First-principles data

Compound	Symmetry	Case	Method	Remark	Result	experimental value
(11-20) GaInAsBi surface	P3m1, No. 156	4.3 Å film	r2SCAN	-	theoretical bandgap 1.62 eV	-
Sb4Se3Te3	P-1, No. 2	P atom occupying a Se lattice site (P_Se) (6-fold site), 1 in 9	PET-OMAD-S+D3(BJ) (machine-learned potential)	-	substitution energy 0.92 eV	-
Ga3AlAs3Sb	Amm2	Cd substituting for Al, 1 in 4	PBEsol	-	substitution energy 0.86 eV	-
SnSiO4	Cmmm	(010) surface, 9.7 Å film	PBEsol	-	electron affinity (EA) 5.71 eV	-
InGaAl2N4	Cm, No. 8	Mg atom occupying an Al lattice site (Mg_Al) (site 2 of 4), 1 in 8	r2SCAN	-	substitution energy 3.07 eV	-
ZrGeTe4	Cmc21	-	LDA	-	theoretical bandgap 0.17 eV	band gap = 0.5 eV (photoresponse onset)
Cu2InScO4	P-3m1	(11-20) surface, 6.5 Å film	HSE06	-	electron affinity (EA) 3.30 eV	-
SnBiSbS4	-	two-dimensional structure	PBE0@PBE	doubtful: the k-points may have missed a band edge, or a crossing of bands	valence band maximum below the vacuum level 6.36 eV	-
In2Sn	-	thin (001)-oriented layer, about 7 Å thick ({110} on the underlying tetragonal axes), with Cd for the outermost In	PBEsol	-	theoretical bandgap 0.00 eV	-
TiW2HfSi4	Pmm2, No. 25	neutral Ti-on-W antisite defect (Ti_W) (site 1 of 2), 32-atom cell	revPBE	-	density of electronic states g(E) within roughly 0.4 eV on either side of the Fermi level 0.507 states/eV per atom	-
NaSr2O6Cl	Fm-3m	-	MACE-MPA-0 (machine-learned potential)	-	E_form -1.21 eV per atom	-
BiSbSe2Te	R3m, No. 160	-	HSE06@PBE	-	theoretical bandgap 0.70 eV	BiSbSe2Te (tetradymite solid solution, R-3m): band gap = 0.3 eV (77 K, scanning tunneling spectroscopy)
niobium monophosphide (NbP)	I4_1md, No. 109	(110)-oriented surface, 8.2 Å film	LDA	-	electron work function 4.21 eV	-
Y4C4I3Br	-	sheet	PBEsol	doubtful: it includes the strain energy of another functional's geometry	E_form -1.07 eV per atom	-
α-zirconium monosilicide	-	-	PBEsol	-	average volume per atom 17.3 Å³ per atom	volume = 17.41 Å³/atom (diffraction)
(010) Ge5STe4 surface	Cm, No. 8	8.3 Å film	HSE06	-	theoretical bandgap 1.26 eV	-